| Crystal | Symmetry | Functional | Mean atomic volume [Å³/atom] | experimental value |
|---|---|---|---|---|
| BaNiS2 | P4/nmm | optB86b-vdW | 21.2 | volume 21.82 Å³/atom (diffraction) |
| PaCo12B6 | R-3m | r²SCAN | 9.7 | - |